Computed values

At the DFT (r2SCAN) level, Ba4GeSn in P21/m shows a G-modulus of 12 GPa and a Young's modulus of elasticity of 30 GPa.
According to RPBE, the Mn2PbPd3 (0 0 1) surface in P4/nmm has a H adsorption energy (RPBE) of 0.32 eV.
At the r2SCANh level, Hf11N16Ru in P2 shows a net spin moment of 0.00 μB per atom.
At the r2SCAN+U level, the O11Ti5Tl2 (1 0 0) surface in P21/m shows a VBM depth below vacuum of 6.22 eV.
According to DFT (r2SCAN), C5TaTi2W2 in R-3m has a net spin moment of 0.00 μB per atom.
According to hybrid DFT (HSE06), α-Bi2O3 in P21/c has a theoretical VBM–CBM gap of 3.56 eV. Experiment gives it a band gap of 2.85 eV (α, monoclinic).
According to DFT (r2SCAN), Ba2O6TeZn in Fm-3m has a bulk modulus of 133 GPa. In the lab, Ba2O6TeZn (12-layer polytype, R-3m) shows a bulk modulus of 108 GPa (powder, synchrotron X-ray diffraction in a diamond anvil cell with neon).
According to r2SCAN+rVV10, Bi2Ru8ScZr5 in P4/mmm has a formation enthalpy of -0.48 eV per atom.
According to DFT (r2SCAN), Ba3O4Zn in Cmm2 has a G-modulus of 29 GPa and a Young's modulus of elasticity of 77 GPa.
According to DFT (r2SCAN), the AlN2Ta (10-12) surface in P63/mmc has a surface energy σ of 2.77 J m⁻².
According to DFT (r2SCAN), Sr11Ge4N6 in P4/nbm has a formation enthalpy of -0.75 eV per atom.
At the DFT (r2SCAN) level, the NSnY3 (11-20) surface in P63/mmc shows a surface energy σ of 1.05 J m⁻².
According to DFT (r2SCAN), Ca15Ge8O32Si in P1 has a net spin moment of 0.00 μB per atom.
According to DFT-PBEsol, STa in P-6m2 has a net spin moment of 0.00 μB per atom.
At the HSEsol level, Hg10Zn6BeTcO18 in P1 (remark: the magnetic order is undecided) shows a max. atomic moment of 1.68 μ_B, a magnetization of 0.06 T and an energetic preference for ferromagnetism over the lowest-lying alternative ordering of 0.0 meV per magnetic atom.
At the HSE06 with spin-orbit coupling where it matters, at 300 K level, Hf3In2O9 in C2 (carriers: electrons) shows a conduction-band DOS effective mass from HSE06 of 0.45 m0.
According to DFT (r2SCAN), B4HfMg in Immm has a G-modulus of 189 GPa and a Young's modulus of elasticity of 433 GPa.
According to DFT (r2SCAN), AgCs3La4Te8 in R3m has a formation enthalpy of -1.62 eV per atom.
At the DFT (r2SCAN) level, O12V5W in Cmmm shows a bulk modulus of 239 GPa.
At the DFT (r2SCAN) level, Hf5N10Pa3Sr2 in C2/m (non-spin-polarized) shows a formation enthalpy of -1.72 eV per atom.
At the DFT (r2SCAN) level, NiPb in P4/nmm shows a bulk modulus of 57 GPa.
At the r2SCAN+rVV10 level, La3Pd3Sb4 in I-43d (remark: another defect is cheaper) shows a formation energy E_f of the most favorable swap defect between two different elements of 1.71 eV.
At the r2SCAN+D3 level, Ti2Sb3S4 in P-1 shows an atomic volume of 23.7 Å^3/atom.
At the r2SCAN+rVV10 level, CaO4Sb2 in P42/mbc shows an atomic volume of 18.3 Å^3/atom.
According to DFT (r2SCAN), Ba22O39Rb2Si8 in P2/m has a net spin moment of 0.00 μB per atom.
According to a learned potential, in random cells that it relaxed and DFT didn't, Hf6Mo2Re6W3Zn in R-3m (pair: Mo Re) has an ordering energy ΔE_ord from a machine-learned interatomic potential, in cells optimised with that potential and not with DFT of -7 meV/atom.
According to r2SCAN+U+rVV10, AlCo8O51Si16TcTi3 in P1 has a density of 2.56 g/cm³ and a decomposition energy (negative if stable) of 106 meV/atom.
At the DFT (r2SCAN) level, Hf7N8Rb in R-3m shows a density of 11.89 g/cm³, a decomposition energy (negative if stable) of 28 meV/atom and a cohesive energy Ec of 6.98 eV per atom.
According to DFT (r2SCAN), Ti3Co4Ga in R-3m has a G-modulus of 103 GPa and a Young's modulus of elasticity of 257 GPa.
According to DFT (r2SCAN), N6Ti4Zr in Cmcm has a density of 5.48 g/cm³, a decomposition energy (negative if stable) of 0 meV/atom, a cohesive energy Ec of 6.66 eV per atom and a density of states at the Fermi level of 0.35 per eV per atom.
At the DFT (r2SCAN) level, Ga2In3KO8 in R-3m shows a bulk modulus of 156 GPa.
According to DFT (r2SCAN), SiB2O5 in P212121 has a bulk modulus of 158 GPa.